Computed values

We ran r²SCAN-L on HfTa$_{3}$Nb$_{4}$ [P4/mmm] and found that its D(E) averaged from about 0.2 eV below to about 0.2 eV above E$_{F}$ is 1.602 states/eV per atom. We ran PBEsol on InGa$_{4}$PSb$_{4}$ [R3m] and found that its volume per atom is 28.0 Å³ per atom. When HfSiC$_{2}$ [Pmn2$_{1}$] is calculated with optB88-vdW, the D(E) averaged from about 0.2 eV below to about 0.2 eV above E$_{F}$ is 0.160 states/eV per atom. When scheelite-type BaWO4 [I41/a] is calculated with HSE06, the calculated energy band gap is 6.34 eV. We ran PET-OMAD-S (machine-learned potential) on Mg$_{3}$MoP$_{4}$ [Pmn2$_{1}$] (ε_[100] = +0.5%, uniaxial) (remark: without LO-TO splitting) and found that its maximum zone-center phonon frequency (no LO-TO splitting) is 423 cm^-1. When MgGa$_{2}$SiN$_{4}$ [I$\bar{4}$2m] (at 6 gigapascals) is calculated with r²SCAN, the static k value is 8.7. When Al$_{5}$P$_{2}$As$_{2}$Sb [R3m] (at 6 gigapascals) is calculated with PBEsol, the volume per atom is 21.4 Å³ per atom. We ran HSEsol on Ir$_{2}$Cu$_{2}$Pd [C2/m] and found that its volume per atom is 13.1 Å³ per atom. When Ca$_{3}$Mg$_{3}$N$_{4}$ [C2] is calculated with r²SCAN (remark: doubtful: the cell and its end members may not have kept one structure), the Ca$_{3}$N$_{2}$–Mg$_{3}$N$_{2}$ mixing energy (R$\bar{3}$c endmembers as reference) is 78.40 meV atom⁻¹. When MgNa2SnS4 [I-4] is calculated with PBEsol (remark: doubtful: it relaxed to a cell whose proportions differ from the given one's by over 8%), the formation energy from the elements is -0.99 eV atom⁻¹. When MgCdGe2BiAs3 [P1] is calculated with HSE06, the calculated energy band gap is 0.48 eV. We ran r²SCAN on Sc2Ru3Pt [R-3m] and found that its elastic stiffness c33 is 326.5 GPa, its elastic stiffness c44 is 89.16 GPa, its VRH Poisson's ratio is 0.334, its longitudinal wave velocity of the polycrystalline aggregate is 5.530 km/s, its aggregate shear-wave velocity V$_{S}$ is 2.763 km/s and its Debye temperature Θ$_{D}$ from the average sound velocity is 362.9 K. We ran HSE06 on VTaC [P2$_{1}$/m] and found that its calculated energy band gap is 0.00 eV. When FeBr$_{4}$ [Cmmm] is calculated with rVV10, the ω$_{max}$(Γ) of the simulation cell is 264.8 cm^-1 and the highest spin magnetic moment among all atomic sites is 1.834 μB. We ran PBEsol on InGaAl4N6 [No. 156] and found that its electron band mass is 0.28 m0. We ran PET-OMAD-S (machine-learned potential) on In2S3 [R-3c] (+3% shear strain between [0001] and [1-100]) (remark: without LO-TO splitting) and found that its maximum zone-center phonon frequency (no LO-TO splitting) is 341 cm^-1. Experimentally, unstrained In2S3 (beta, I41/amd) has a highest zone-centre phonon of 368 cm⁻¹ (300 K, Raman).